Formula	Space group	System	Method	Remark	Result	observed
MgZn2Se3	Cmc21	temperature: 900, bands: hse06, carriers: electrons, doping: 19	AMSET without the carriers' screening of phonons (r2SCAN's bands fitted to HSE06's, with spin-orbit coupling)	-	electron mobility at 900 K (AMSET) 60 cm2/V·s; AMSET electron mobility along the second-best axis at 900 K 57 cm2/V·s; polar optical phonon (POP) fraction of intrinsic electron scattering at 900 K 96 %; inverse electron lifetime due to polar phonons in the impurity-free crystal at 900 K 150.7 per ps; electron mobility at n = 10¹⁹ cm⁻³ and 900 K (AMSET) 51 cm2/V·s; n-type electrical conductivity from AMSET at a carrier density of 10¹⁹ cm⁻³ and T = 900 K 81 S/cm	-
FeIrBr6	P-31c	-	Boltzmann equation in r2SCAN+U+rVV10	without scattering by spins	minimum over directions of the lattice thermal conductivity κ_l at 300 K from Boltzmann transport using r2SCAN with a Hubbard U correction 0.78 W/(m K); lattice thermal conductivity anisotropy ratio κ_max/κ_min at 300 K (dispersion-corrected r2SCAN+U) 4.67; average lattice thermal conductivity at 300 K from the Boltzmann transport equation with r2SCAN+U 2.68 W/(m K)	-
YZnPO	R-3m	-	r2SCAN meta-GGA	-	ion-clamped dielectric constant (r²SCAN) 7.65	-
Mg3VO4	I4/mmm	(100) surface	r2SCAN+U	-	ionization potential (IP) 2.31 eV	-
rhombohedral bismuth telluride	R-3m	-	rev-vdW-DF2	-	theoretical electronic band gap 0.28 eV	band gap = 0.15 eV (tellurobismuthite)
alpha-lithium aluminum hexahydride	-	-	r2SCAN meta-GGA	-	magnetic moment 0.00 Bohr magnetons per atom	-
AgBC4N4	P-43m	-	r2SCAN meta-GGA	-	static k value 3.1	-
AgCrSe2	R3m	-	r2SCAN meta-GGA	-	formation energy from the elements -0.58 eV/atom	-
Ca4ZnSe5	R3m	-	HSEsol	-	formation energy from the elements -1.65 eV/atom	-
potassium nickel(IV) periodate	P312	-	r2SCAN+U	-	lattice thermal conductivity along the a axis at 300 K from the Boltzmann transport equation with r2SCAN+U 12.90 W/(m K); lattice thermal conductivity along the b axis at 300 K (BTE, r2SCAN+U) 12.90 W/(m K); κ_L along c at 300 K (r2SCAN+U, phonon BTE) 1.57 W/(m K); lattice thermal conductivity along the most conductive direction at 300 K (BTE, r2SCAN+U) 12.90 W/(m K); r2SCAN+U BTE phonon MFP at 50% thermal conductivity accumulation at 300 K 26.0 nm; average lattice thermal conductivity of the isotopically pure crystal at 300 K (BTE, r2SCAN+U) 9.24 W/(m K)	-
tetragonal copper chromite	I4_1/amd	-	r2SCAN+U	-	largest atom-resolved magnetic moment 2.40 Bohr magnetons; volume magnetization μ_0M 0.82 T; ferromagnetic stabilization energy relative to the lowest competing magnetic order 4 meV per magnetic atom	ordered moment = 2.61 μB (for Cr, the total of its ferrimagnetic and antiferromagnetic components, at 2 K, by neutron diffraction, on a powder), net moment = 0.104 μB/atom (at 2 K, by SQUID magnetometry, on a powder)
MgCd2Se3	Cc	-	r2SCAN meta-GGA	-	ρ 4.81 g/cm^3; formation energy with respect to competing phases 3 meV atom⁻¹; cohesive energy 2.90 eV/atom	-